The (10-11) surface of Au4In2Sb in R-3m (9.3 Å film) was studied in OFR2 (remark: doubtful: the cells may differ in a second way, such as a distortion that only some of them made, so their differences needn't come from the stated change), where its work function equals 4.52 eV.
ZrTa3C4 in C2/m was studied in DFT-PBEsol, where its mean density of states in a window of roughly ±0.4 eV centred on EF equals 0.296 states/eV per atom.
Ti substituting for W in WMo5Al2 in P-4m2 (1 in 4) was studied in MS-PBEl (remark: doubtful: it includes the strain energy of another functional's geometry), where its energy of substitution equals -0.59 eV.
Within DFT-PBEsol, tetragonal Nb5WSn2 in P-4m2 is found to have an atomic volume of 17.8 Å3/atom.
Within DFT-PBEsol, rhombohedral RuPt2Al4 in R-3m is found to have a B0 of 177 GPa.
A neutral zinc monovacancy (V_Zn) in monoclinic ScInZnSe3 in P21/m (supercell of 24 atoms) was studied in DFT-HSE06, where its calculated widest DOS gap near the Fermi level EF equals 1.345 eV and its calculated HOMO-LUMO gap equals 0.000 eV.
Within DFT-r2SCAN, a neutral palladium monovacancy (V_Pd) (11-fold site) in tetragonal PtPd5As in P4/mmm (supercell of 28 atoms) is found to have a mean density of states in a window of roughly ±0.4 eV centred on EF of 0.749 states/eV per atom.
Within DFT-PBEsol, tetragonal LiZn2GaSe4 in I-42m is found to have an elastic tensor component C33 of 72.15 GPa, an elastic tensor component C44 of 31.15 GPa, an isotropic Poisson ratio (VRH) of 0.311, a polycrystalline longitudinal sound velocity of 4.140 km/s, a transverse acoustic velocity vT in polycrystalline form of 2.167 km/s and a Debye temperature (elastic) of 254.8 K.
Within DFT-PBEsol, the rhombohedral BaNi3(11-20) surface in R-3m (4.1 Å thin film) is found to have a magnetization M of 0.30 μ_B/atom.
A neutral Nb vacancy (site 2 of 3) in Ta2Nb3C2N3 in P3m1 (40-atom cell, from the pure elements) was studied in DFT-PBEsol, where its E_f equals 4.31 eV.
Within DFT-PBEsol, monoclinic In3Ga2P5 in Cm is found to have an a-axis length of 6.975 Å, a lattice parameter b of 4.041 Å, a unit-cell parameter c of 16.65 Å, a theoretical density of 4.564 g cm⁻³, a mean nearest-neighbour (NN) spacing of 2.427 Å and an average distance d_avg from Ga to the 4 nearest atoms of 2.413 Å.
Within DFT-HSE06, cadmium replacing nickel (Cd_Ni) in tetragonal HfNi2Si2 in I4/mmm (1 out of 10) is found to have an energy of substitution of 2.87 eV.
When undoped MgGeO3 (Pbca) is measured, the optical gap is 5.68 eV (polycrystal, 295 K, diffuse reflectance). Within GW (G0W0@r2SCAN), platinum replacing germanium (Pt_Ge) in CaIrO3-type MgGeO3 (1 out of 6) is found to have a calculated widest DOS gap near the Fermi level EF of 4.857 eV and a calculated HOMO-LUMO gap of 4.857 eV.
Ba2CuF6 in Cmce was studied in PBEsol+DMFT, where its largest lasting magnetic moment of any d shell in the paramagnetic regime equals 0.951 μ_B and its max. d-shell μ_inst equals 0.979 μ_B.
Within PET-MAD-S 1.6 (machine-learned potential), I substituting for Po in ThOPo in P4/nmm (1 in 8) is found to have an energy of substitution of -0.62 eV.
triclinic Re2SSe2Te in P-1 was studied in PET-OMat-S+D3(BJ) (machine-learned potential) (remark: without LO-TO splitting), where its maximum zone-center phonon frequency (no LO-TO splitting) equals 440 cm-1.
Within DFT-r2SCAN, Be substituting for N in CN in Pnnm (6.25% Be) is found to have an a-axis length of 3.889 Å, a lattice parameter b of 5.371 Å, a unit-cell parameter c of 2.393 Å, an average distance from the dopant site to its 3 nearest neighbors of 1.686 Å and a lattice volume change on a per-atom basis of 1.581 %.
Within DFT-HSE06, the orthorhombic ZrNiB4(110) surface in Cmmm (11.2 Å thin film) (remark: doubtful: it includes the strain energy of another functional's geometry) is found to have a surface energy per unit area of 3.35 J/m².
Within SCAN+rVV10, a neutral palladium-on-copper antisite defect (Pd_Cu) in orthorhombic Pd5Au2Cu in Pbam (32-atom supercell, referenced to the pure elements) (remark: doubtful: it includes the strain energy of another functional's geometry) is found to have an E_f of 0.19 eV.
Within PET-OMat-S (machine-learned potential), a neutral hafnium-on-platinum antisite defect (Hf_Pt) in tetragonal HfPtPd2 in P4/mmm (32-atom supercell, referenced to the pure elements) is found to have an E_f of 2.56 eV.
Within DFT-HSE06, tetragonal TiZnBi in I4/mmm is found to have a mean density of states in a window of roughly ±0.2 eV centred on EF of 0.423 states/eV per atom.
monoclinic Cd3AsI3 in Pm was studied in DD-r2SCANH, where its calculated widest DOS gap near the Fermi level EF equals 2.343 eV and its calculated HOMO-LUMO gap equals 2.343 eV.
orthorhombic TiRhAs in Pnma was studied in optPBE-vdW (remark: doubtful: the average over energy may be far from the value at the Fermi level itself, and can even change the other way), where its mean density of states in a window of roughly ±0.4 eV centred on EF equals 0.484 states/eV per atom.
the orthorhombic Cu7Zn2Ga2(010) surface in Imm2 (16.2 Å thin film) was studied in DFT-HSE06, where its mean density of states in a window of roughly ±0.2 eV centred on EF equals 0.226 states/eV per atom.